DFT results

Calculations on alpha-Si3N4 in P31c (-2.4% biaxial strain in the (10-10) plane) with GFN1-xTB (tight binding) yield a volume of 11 Å³ per atom. In the lab, unstrained Si3N4 (P31c) shows a volume of 10.49 Å³/atom (diffraction).

Calculations on ScAl3O6 in P-3m1 (-1% biaxial strain in the (0001) plane) with rigid-ion Morse (force field) yield a volume of 9 Å³ per atom.

Calculations on Al6P5As in P3m1, #156 (+2% equibiaxial strain in (0001)) with CHGNet 0.3.0 (machine-learned potential) yield a volume of 22 Å³ per atom.

With DFT-PBEsol, we obtain for KNaTa2S6 in P4/mmm, #123 (under 4 GPa) a volume of 21 Å³ per atom.

With DFT-r2SCAN, we obtain for ZrAu2 in I4/mmm, #139 a volume of 19 Å³ per atom.

Calculations on Ti2NbTa2Si5 in R3m, #160 with r2SCAN+D3(BJ)-ATM yield a volume of 17 Å³ per atom.

Calculations on WTe3O12 in Pmm2, #25 with rVV10 yield a volume of 12 Å³ per atom.

With PET-OMAD-S (machine-learned potential), we obtain for CuPt-ordered InGaAs2 in R3m, #160 a volume of 26 Å³ per atom.

With SevenNet-l3i5 (machine-learned potential), we obtain for TiMo in Cmmm (+0.5% uniaxial strain along [010]) a volume of 16 Å³ per atom.

With DFT-r2SCAN, we obtain for NbMoPt2 in Pm (-2% biaxial strain in the (001) plane) a volume of 16 Å³ per atom.

With PBEsol+D3(BJ), we obtain for 2H-GaAs a volume of 22 Å³ per atom. In experiments on GaAs (F-43m), the volume is 22.59 Å³/atom (diffraction).

Calculations on BiSb3Te6 in Pm, #6 with PBE+D3(BJ) yield a volume of 32 Å³ per atom.